Computed values

1. AlAs: BEEF-vdW V/N 23.6 Å3/atom [experiment: volume 22.67 Å³/atom (diffraction)]
2. A15 Zr3Au (Pm-3n): revPBE+D3 V/N 19.9 Å3/atom [experiment: volume 20.64 Å³/atom (diffraction)]
3. Mn3O4 (I41/amd): r2SCAN+D4 V/N 11.1 Å3/atom [experiment: volume 11.21 Å³/atom (diffraction)]
4. TmZn (No. 221): HSE06+D3 V/N 20.6 Å3/atom [experiment: volume 21.70 Å³/atom (diffraction)]
5. Th3N4 (R-3m): r2SCAN0 V/N 16.9 Å3/atom [experiment: volume 16.94 Å³/atom (diffraction)]
6. double perovskite Ba₂ZnWO₆: HSE06+D3 V/N 13.0 Å3/atom [experiment: volume 13.37 Å³/atom (diffraction)]
7. cubic HgF₂: revPBE+D3 V/N 15.0 Å3/atom [experiment: volume 14.17 Å³/atom (diffraction)]
8. Tl₄CdI₆ (No. 128): r2SCAN0 V/N 38.7 Å3/atom [experiment: volume 37.12 Å³/atom (diffraction)]